Crystal, Symmetry, Method, Remark, Heat of formation [eV atom⁻¹], lab value
MgYZn, P-62m, DFT-HSE06, doubtful: it includes the strain energy of another functional's geometry, -0.31, -
RhPt4Al5, P4/m, MACE-MPA-0 (machine-learned potential), doubtful: it relaxed to a cell whose proportions differ from the given one's by over 8%, -0.98, -
Zn2Cd3HgS4Se2, P1, DFT-r2SCAN, -, -0.72, -
SrPdIn, Pnma, DFT-PBEsol, -, -0.66, -
Gd2B3C2, Cmmm, DFT-HSE06, doubtful: it includes the strain energy of another functional's geometry, -0.49, -
TiSe2O6, P2_1/c, MACE-MPA-0 (machine-learned potential), -, -1.69, -
UTi2O6, C2/m, DFT-HSE06, doubtful: it includes the strain energy of another functional's geometry, -3.41, "formation enthalpy = -2978 kJ/mol (for the composition U₀.₉₇Ti₂.₀₃O₆, at 298 K, by oxide melt solution calorimetry)"
Cs2K2Ta3BiO12, Fmmm, BLYP, doubtful: it includes the strain energy of another functional's geometry, -2.32, -
Ga4BAs4Sb, R3m, rev-vdW-DF2, doubtful: it includes the strain energy of another functional's geometry, -0.04, -
Li2HPS4, P1, DFT-PBEsol, -, -0.68, -
Pd5Au, C2/m, DFT-HSE06, doubtful: it includes the strain energy of another functional's geometry, -0.04, -
K2TaBr4I2, I4/mmm, DFT-PBEsol, -, -1.28, -
NbV4Fe5, P4/mmm, OFR2, doubtful: it includes the strain energy of another functional's geometry, -0.13, -
Ca6IrAg5, Cmmm, r2SCAN+D3(BJ)-ATM, -, -0.29, -
PbSbO2I, Cmcm, DFT (LDA), -, -1.29, -
La2YLu3O9, P3m1, r2SCAN+D3(BJ), -, -3.76, -
VSn2TaTe5Se3, Pm, rev-vdW-DF2, -, -0.31, -
MgAgO2, Cmmm, SevenNet-0 (machine-learned potential), -, -1.33, -
TiTa2W2Mo4, C2/m, r2SCAN+SOC, doubtful: it includes the strain energy of another functional's geometry, -0.14, -
Zn5SeTe4, I-4, PET-OMat-S+D3(BJ) (machine-learned potential), -, -0.44, -
Na4TlI5, Immm, DFT-r2SCAN, -, -1.44, -
Nb2MoWS6Se2, P1, HSE06+D3(BJ), doubtful: it includes the strain energy of another functional's geometry, -1.05, -
BaSrTa2N2O4, Cm, DFT-HSE06, doubtful, -2.51, -
alpha-CsReO4, I41/amd, DFT-r2SCAN, -, -1.98, CsReO4 (Pnma): formation enthalpy = -1076 kJ/mol (298 K)